[Boltzmann equation in r2SCAN] c-boron arsenide: share of the lattice thermal conductivity that is tunnelling between modes at 300 K by the Boltzmann equation in r2SCAN = 0.04 %, ratio of the best direction's lattice thermal conductivity to the worst's at 300 K by the Boltzmann equation in r2SCAN = 1.00, lattice thermal conductivity in its worst direction at 300 K by the Boltzmann equation in r2SCAN = 1408.43 W/(m K), mean width of the phonons, as a share of their frequency, at 300 K by the Boltzmann equation in r2SCAN = 0.03 %, mean lattice thermal conductivity at 300 K by the Boltzmann equation in r2SCAN = 1408.43 W/(m K) [lab value: thermal conductivity 1000 W/(m K)]
[vdW-DF3-opt2] Cd2SiTe4 (I-42m, no. 121): formation energy = -0.20 eV per atom
[hybrid DFT (HSE06)] HfSrGeO5 (C2/c, no. 15): calculated least direct gap = 5.51 eV
[DFT (r2SCAN)] orthorhombic κ-gallium(III) oxide: formation energy = -2.07 eV per atom [lab value: Ga2O3 (C2/m): formation enthalpy -1089 kJ/mol, or -2.258 eV/atom (298 K, Kubaschewski thermochemical tables)]
[DFT (r2SCAN)] Ga4Pr3LaO12 (Pm, no. 6): electronic permittivity by r2SCAN = 4.55
[DFT (r2SCAN)] chalcopyrite copper indium sulfide (I-42d, no. 122): shear modulus = 27 GPa, Young's modulus = 73 GPa
[DFT (r2SCAN)] PtSr2As2 (Immm, no. 71) (remark: only rough, in a semimetal): ratio of the second-greatest to the greatest of the three principal plasma energies = 0.50
[DFT (r2SCAN)] MnAg2SiSe4 (Pmn2_1, no. 31): net magnetic moment = 0.00 μB per atom
[hybrid DFT (HSE06)] Ni4MgO8 (R-3m, no. 166) (remark: without scattering by spins): lattice thermal conductivity along a at 300 K by the Boltzmann equation in HSE06 = 41.88 W/(m K), lattice thermal conductivity along b at 300 K by the Boltzmann equation in HSE06 = 41.88 W/(m K), lattice thermal conductivity along c at 300 K by the Boltzmann equation in HSE06 = 8.44 W/(m K), mean lattice thermal conductivity with one isotope of each element at 300 K by the Boltzmann equation in HSE06 = 31.86 W/(m K), lattice thermal conductivity in HSE06 at 300 K in the best direction = 41.88 W/(m K)
[r2SCAN+rVV10] RuW5Ta6 (Immm, no. 71): density = 17.70 g/cm³, energy above competing phases = 1 meV/atom, cohesive energy = 8.42 eV/atom, states at Fermi level = 0.48 per eV per atom
[r2SCAN, of the electrons alone, at long wavelengths] KC2O2N5 (P-1, no. 2): birefringence = 0.267, refractive index = 1.636
[DFT (r2SCAN)] CrAlCa2O5 (Ima2, no. 46): shear modulus = 83 GPa, Young's modulus = 210 GPa
[r2SCANh] Ga2BiS4 (P4/nnc, no. 126): electronic permittivity = 6.13, lowest optical vibration at Γ = 35 cm⁻¹, highest vibration at Γ, with the longitudinal shift = 406 cm⁻¹
[linear response in r2SCAN] Ti3Rh2In3 (P-62m): electron-phonon coupling λ = 0.28
[DFT (r2SCAN)] BeZnSe2 (P-4m2, no. 115): volume = 19.9 Å³ per atom
[DFT (r2SCAN)] Al4ZnSr3 (Pmmn, no. 59): shear modulus = 23 GPa, Young's modulus = 58 GPa
[DFT (r2SCAN)] Ti5O2 (C2/c, no. 15): calculated band gap = 0.00 eV
[DFT (r2SCAN)] Ruddlesden-Popper Ba2SnO4 (I4/mmm): volume = 16.5 Å³ per atom [lab value: volume 16.17 Å³/atom (diffraction)]
[derived from Eliashberg theory (on r2SCAN's linear response, with PBEsol's spin-orbit correction)] Ac4AsTe3 (Cmmm): thermodynamic critical field at 0 K = 0 mT
[hybrid DFT (HSE06)] Y2CrO6 (I-42m): calculated least direct gap = 3.96 eV, calculated band gap with spin-orbit coupling = 3.69 eV
[derived from AMSET without the carriers' screening of phonons (r2SCAN's bands fitted to HSE06's, with spin-orbit coupling), and from the phonons' Boltzmann equation (r2SCAN+rVV10)] OsSbTe (P2_1/c, no. 14): peak figure of merit with electrons at 600 K for the lattice scaled from 300 K = 0.085
[DFT (r2SCAN)] GaBe2AgS4 (I-42m, no. 121): lattice thermal conductivity along a at 300 K by the Boltzmann equation in r2SCAN = 8.33 W/(m K), lattice thermal conductivity along b at 300 K by the Boltzmann equation in r2SCAN = 8.33 W/(m K), lattice thermal conductivity along c at 300 K by the Boltzmann equation in r2SCAN = 6.11 W/(m K), free path beyond which half of the heat is carried at 300 K by the Boltzmann equation in r2SCAN = 36.6 nm, mean lattice thermal conductivity with one isotope of each element at 300 K by the Boltzmann equation in r2SCAN = 7.72 W/(m K), share of the heat-carrying phonons' scattering that is by four-phonon collisions in r2SCAN at 300 K = 11.3 %
[r2SCAN+rVV10] Bi5Sn2Na4 (P2/m, no. 10): density = 7.26 g/cm³, energy above competing phases = 42 meV/atom, cohesive energy = 2.44 eV/atom, states at Fermi level = 0.36 per eV per atom
[DFT (r2SCAN)] BiYO4 (P2_1/c, no. 14): shear modulus = 51 GPa, Young's modulus = 138 GPa
[DFT (r2SCAN)] Y6Tl2N (Fm-3m): shear modulus = 40 GPa, Young's modulus = 100 GPa
[G₀W₀@r2SCAN] Rh3Ta2Ge (P6_3/mmc, no. 194): lifetime of electrons at 2 eV by G0W0 = 6.0 fs, inelastic mean free path of electrons at 2 eV by G0W0 = 1.7 nm, inelastic mean free path of electrons at 5 eV by G0W0 = 0.7 nm, lifetime of holes at 2 eV by G0W0 = 5.9 fs, inelastic mean free path of holes at 2 eV by G0W0 = 1.7 nm
[r2SCAN+rVV10] As4O5Cl2 (P21/c): volume = 19.5 Å³ per atom
[hybrid DFT (HSE06)] KAlMo2O8 (potassium aluminum molybdate) (P-3m1, no. 164): volume = 16.1 Å³ per atom
[DFT (r2SCAN)] (112)-oriented In2SiO5 surface (I4_1/amd, no. 141): surface energy = 1.24 J/m²
[DFT (r2SCAN)] (111)-oriented NiSc surface (Pm-3m, no. 221), nonmagnetic calculation: surface energy = 1.66 J/m²
[r2SCAN+rVV10] defect chalcopyrite HgIn2Te4 (I-4): formation energy = -0.38 eV per atom
[r2SCAN+D4] C6H2F4 (tetrafluorobenzene) (P2_1/c, no. 14): shear modulus = 5 GPa, Young's modulus = 13 GPa